r2SCAN meta-GGA gives NaPd3Hg4Tl (P6/mmm) a shear modulus G of 19 GPa and a Young's modulus of 51 GPa.

r2SCAN meta-GGA predicts that BaHgSn (P63/mmc) has a shear modulus G of 25 GPa and a Young's modulus of 60 GPa.

r2SCAN meta-GGA gives PbPdO2 (I4/mmm) a shear modulus G of 13 GPa and a Young's modulus of 37 GPa.

r2SCAN+rVV10 predicts that GaRhSe3 (R3m) has a shear modulus G of 28 GPa and a Young's modulus of 71 GPa.

r2SCAN+rVV10 gives Cs2CdSiO4 (C222_1, orthorhombic) a shear modulus G of 26 GPa and a Young's modulus of 68 GPa.

r2SCAN+rVV10 gives Sc2Si2O7 (P4_32_12, tetragonal) a shear modulus G of 93 GPa and a Young's modulus of 240 GPa. Measurements on Sc2Si2O7 (beta (type C), C2/m) find a Young's modulus of 229 GPa (ceramic, 300 K, nanoindentation).

r2SCAN meta-GGA gives Sc3P2S (P-3m1, trigonal) a shear modulus G of 72 GPa and a Young's modulus of 175 GPa.

r2SCAN meta-GGA predicts that Ca2Hg11Pb5 (P3m1, trigonal) has a shear modulus G of 9 GPa and a Young's modulus of 26 GPa.

r2SCAN+rVV10 predicts that FeRhO2(OH)2 (R3m, rhombohedral) has a shear modulus G of 42 GPa and a Young's modulus of 112 GPa.

r2SCAN+U gives Ni6CrO8 (Fm-3m) a shear modulus G of 90 GPa and a Young's modulus of 232 GPa.

r2SCAN meta-GGA gives TiTa3B8 (P6/mmm, hexagonal) a shear modulus G of 234 GPa and a Young's modulus of 559 GPa.

r2SCAN+rVV10 predicts that Hg2CdZnSeS3 (P2_1, monoclinic) has a shear modulus G of 17 GPa and a Young's modulus of 48 GPa.

r2SCAN meta-GGA gives LiNi20Si2B6 (Fm-3m, cubic) a shear modulus G of 89 GPa and a Young's modulus of 238 GPa.

r2SCAN meta-GGA gives LiSi3B6 (Cmce) a shear modulus G of 111 GPa and a Young's modulus of 263 GPa.

r2SCAN meta-GGA gives Zn2AsI (I-42d) a shear modulus G of 18 GPa and a Young's modulus of 48 GPa.

r2SCAN+U gives MnFe2O5 (C2/c, monoclinic) a shear modulus G of 92 GPa and a Young's modulus of 240 GPa.